Sb2Se2Te, 2D form, bilayer, parallel stacking, Se over Se / r2SCAN+D3(BJ) / lattice parameter along the a axis: 4.093 Å / average nearest-neighbour interatomic distance: 2.869 Å / thickness between the outermost atoms: 17.93 Å / center-to-center interlayer distance: 10.79 Å
InS, 2D form, bilayer, parallel stacking, S over S / PBE+D3(BJ) / lattice parameter along the a axis: 3.857 Å / average nearest-neighbour interatomic distance: 2.529 Å / thickness between the outermost atoms: 13.99 Å / center-to-center interlayer distance: 8.801 Å
Sn2Ni2Cu3Ag (Pmm2) / r2SCAN / lattice parameter along the a axis: 4.011 Å / b-axis length: 4.025 Å / c: 7.084 Å / density: 9.487 g/cm3 / average nearest-neighbour interatomic distance: 2.634 Å / mean separation ⟨d⟩ between tin and its 12 closest neighbors: 2.733 Å
BiAlO3 (R3m) / PBEsol / lattice parameter along the a axis: 5.355 Å / c: 6.703 Å / density: 8.497 g/cm3 / average nearest-neighbour interatomic distance: 1.946 Å / mean separation ⟨d⟩ between aluminum and its 6 closest neighbors: 1.914 Å [lab value: BiAlO3 (perovskite, R3c): density 8.201 g/cm³ (from unit-cell volume)]
VAsBr, 2D form, bilayer, 0° twist, As at the hollow site / PBE+D3(BJ) / lattice parameter along the a axis: 3.311 Å / average nearest-neighbour interatomic distance: 2.506 Å / thickness between the outermost atoms: 9.526 Å / center-to-center interlayer distance: 6.238 Å
WTe2, 2D form, bilayer, one layer rotated by 180°, Te directly above W / rev-vdW-DF2 / lattice parameter along the a axis: 3.537 Å / average nearest-neighbour interatomic distance: 2.733 Å / thickness between the outermost atoms: 10.74 Å / center-to-center interlayer distance: 7.105 Å
GeSi2 (I4_1/amd) / PBEsol / lattice parameter along the a axis: 3.897 Å / c: 16.46 Å / density: 3.422 g/cm3 / average nearest-neighbour interatomic distance: 2.371 Å / mean separation ⟨d⟩ between germanium and its 4 closest neighbors: 2.395 Å
paraelectric NbLiO3 / PBE / lattice parameter along the a axis: 5.223 Å / c: 13.79 Å / density: 4.521 g/cm3 / average nearest-neighbour interatomic distance: 1.988 Å / mean separation ⟨d⟩ between niobium and its 6 closest neighbors: 1.996 Å [lab value: a = 5.138, c = 13.499 Å (diffraction); NbLiO3 (R3c): density 4.64 g/cm³ (298 K)]
PtTe2, 2D form, untwisted bilayer, Te over a subsurface Te site of the other layer / PBE+D3(BJ) / lattice parameter along the a axis: 4.005 Å / average nearest-neighbour interatomic distance: 2.691 Å / thickness between the outermost atoms: 7.977 Å / center-to-center interlayer distance: 5.187 Å
Bi2Te2S, 2D form, bilayer, parallel stacking, Te over Te / r2SCAN+D3(BJ) / lattice parameter along the a axis: 4.240 Å / average nearest-neighbour interatomic distance: 3.015 Å / thickness between the outermost atoms: 18.10 Å / center-to-center interlayer distance: 11.05 Å
Ni3Ga (Pm-3m) / PBE / lattice parameter along the a axis: 3.586 Å / density: 8.850 g/cm3 / average nearest-neighbour interatomic distance: 2.536 Å / mean separation ⟨d⟩ between gallium and its 12 closest neighbors: 2.536 Å [lab value: a = 3.576 Å (Cu3Au type)]
MnFe3Pt2Ni2 (Amm2) / PBEsol / lattice parameter along the a axis: 3.717 Å / b-axis length: 7.327 Å / c: 7.266 Å / density: 12.25 g/cm3 / average nearest-neighbour interatomic distance: 2.538 Å / mean separation ⟨d⟩ between nickel and its 12 closest neighbors: 2.585 Å
Sb2SeTe2, 2D form, bilayer, one layer rotated by 180°, Se directly above Sb / PBE+D3(BJ) / lattice parameter along the a axis: 4.164 Å / average nearest-neighbour interatomic distance: 2.950 Å / thickness between the outermost atoms: 17.23 Å / center-to-center interlayer distance: 9.950 Å
InBiSeTe2, 2D form, bilayer, 0° twist, Te atop Se / PBE+D3(BJ) / lattice parameter along the a axis: 4.228 Å / average nearest-neighbour interatomic distance: 2.961 Å / thickness between the outermost atoms: 16.69 Å / center-to-center interlayer distance: 9.764 Å
C11b MoSi2 / PBEsol / lattice parameter along the a axis: 3.194 Å / c: 7.829 Å / density: 6.325 g/cm3 / average nearest-neighbour interatomic distance: 2.590 Å / mean separation ⟨d⟩ between molybdenum and its 10 closest neighbors: 2.606 Å [lab value: a = 3.2, c = 7.8 Å (tetragonal), density 6.24 g/cm³ (tetragonal, theoretical density)]
body-centered cubic W / PBE / lattice parameter along the a axis: 3.183 Å / density: 18.94 g/cm3 / average nearest-neighbour interatomic distance: 2.756 Å / mean separation ⟨d⟩ between tungsten and its 8 closest neighbors: 2.756 Å [lab value: a = 3.158 Å (bcc, 293 K), density 19.3 g/cm³ (bulk)]
WGeSi (I4mm) / LDA / lattice parameter along the a axis: 3.241 Å / c: 7.967 Å / density: 11.29 g/cm3 / average nearest-neighbour interatomic distance: 2.613 Å / mean separation ⟨d⟩ between tungsten and its 10 closest neighbors: 2.646 Å
SnS2, 2D form, bilayer, 0° twist, S atop Sn / PBE+D3(BJ) / lattice parameter along the a axis: 3.659 Å / average nearest-neighbour interatomic distance: 2.579 Å / thickness between the outermost atoms: 8.904 Å / center-to-center interlayer distance: 5.943 Å
CdLiB2 (P-3m1), 4:4 superlattice / PBEsol (remark: doubtful) / lattice parameter along the a axis: 4.168 Å / mean separation ⟨d⟩ between lithium and its 3 closest neighbors: 2.426 Å
Zn3Hg2CdSe6 (Cm) / r2SCAN / lattice parameter along the a axis: 7.218 Å / b-axis length: 12.50 Å / c: 7.303 Å / density: 6.320 g/cm3 / average nearest-neighbour interatomic distance: 2.507 Å / β (conventional cell): 109.3 deg
SiSe2 (Ibam) / PBE+D3(BJ) / lattice parameter along the a axis: 5.849 Å / b-axis length: 9.427 Å / c: 5.840 Å / density: 3.837 g/cm3 / average nearest-neighbour interatomic distance: 2.298 Å / mean separation ⟨d⟩ between selenium and its 2 closest neighbors: 2.298 Å [lab value: a = 5.76, b = 6.03, c = 9.76 Å (diffraction, on the paper's own axes), density 3.65 g/cm³]
GaTe, 2D form, bilayer, parallel stacking, Te over Te / PBE+D3(BJ) / lattice parameter along the a axis: 4.070 Å / average nearest-neighbour interatomic distance: 2.564 Å / thickness between the outermost atoms: 14.13 Å / center-to-center interlayer distance: 9.107 Å
ScBN2 (P3m1) / PBEsol / lattice parameter along the a axis: 3.044 Å / c: 4.980 Å / density: 3.481 g/cm3 / average nearest-neighbour interatomic distance: 1.688 Å / mean separation ⟨d⟩ between scandium and its 4 closest neighbors: 2.008 Å
MoSSe, 2D form, bilayer, 0° twist, S at the hollow site / PBE+D3(BJ) / lattice parameter along the a axis: 3.216 Å / average nearest-neighbour interatomic distance: 2.446 Å / thickness between the outermost atoms: 9.462 Å / center-to-center interlayer distance: 6.219 Å